| Formula | Space group | Case | Theory | Remark | Highest Γ-point phonon frequency [cm⁻¹] | lab value |
|---|---|---|---|---|---|---|
| SnSi$_{6}$C$_{7}$ | R3m | - | PBEsol | without LO-TO splitting | 938 | - |
| ZnSnP$_{2}$ | R3m | - | PET-MAD-S 1.6 (machine-learned potential) | without LO-TO splitting | 337 | - |
| Al$_{2}$Se$_{5}$ | C2/m | - | r2SCAN+D3(BJ) | without LO-TO splitting | 460 | - |
| CdB$_{2}$GeO$_{6}$ | R$\bar{3}$ | - | PBEsol | without LO-TO splitting | 1226 | - |
| In2Ga6Se7S | P3m1 | +0.5% biaxial strain in the (0001) plane | rVV10 | without LO-TO splitting | 288 | - |
| Al4GeHfO10 | Amm2 | at 10 GPa | PBEsol | without LO-TO splitting | 923 | - |
| NaCl-type CsF | - | +1.5% biaxial strain in the (001) plane | PBEsol | without LO-TO splitting | 126 | CsF (Fm-3m): highest zone-centre phonon = 127 cm⁻¹ (film, far-infrared transmission) |
| WZrSi2 | Imm2 | - | SevenNet-l3i5 (machine-learned potential) | without LO-TO splitting | 398 | - |
| La$_{2}$SnTe | R$\bar{3}$m | - | HSE06 | without LO-TO splitting | 134 | - |
| HgZn4Se4Te | Imm2 | - | PET-OMAD-S+D3(BJ) (machine-learned potential) | without LO-TO splitting | 230 | - |
| TiNi | Pmma | on the lattice of TiPd | PBEsol | without LO-TO splitting | 190 | - |
| Cd$_{2}$MgS$_{3}$ | P6$_{3}$mc | - | PBEsol | without LO-TO splitting | 377 | - |
| D022 TaAl$_{3}$ | - | +2.25% shear strain between [100] and [001] | PBEsol | without LO-TO splitting | 361 | - |
| BaTa2O6 | P-31m | +1.6% biaxial strain in the (0001) plane | r2SCAN | without LO-TO splitting | 757 | - |
| Lu$_{2}$BiSbO$_{8}$ | C2 | - | r2SCAN | without LO-TO splitting | 705 | - |
| Be$_{2}$SrAs$_{2}$ | P$\bar{3}$m1 | - | PBEsol | without LO-TO splitting | 469 | - |
| Al$_{2}$LaInSi | I4mm | - | PBEsol | without LO-TO splitting | 312 | - |
| WAgGa | P4/nmm | - | PBEsol | without LO-TO splitting | 225 | - |
| RbScTe$_{2}$ | R$\bar{3}$m | +0.5% uniaxial strain along [1-100] | r2SCAN | without LO-TO splitting | 234 | - |
| Sc2Ti4O11 | C2/m | - | HSE06 | without LO-TO splitting | 965 | - |
| Ga$_{5}$P$_{4}$Sb | Cm | on the lattice of Ga5As4Sb | PBEsol | without LO-TO splitting | 328 | - |
| CrIrTe | Cmcm | +1.2% shear strain between [010] and [001] | r2SCAN+D3(BJ) | without LO-TO splitting | 350 | - |
| Ag$_{3}$VTe$_{4}$ | P$\bar{4}$3m | -2% biaxial strain in the (110) plane | r2SCAN | without LO-TO splitting | 261 | - |
| Ba$_{2}$Cd$_{6}$BiSb | Amm2 | - | PET-OMat-S (machine-learned potential) | without LO-TO splitting | 146 | - |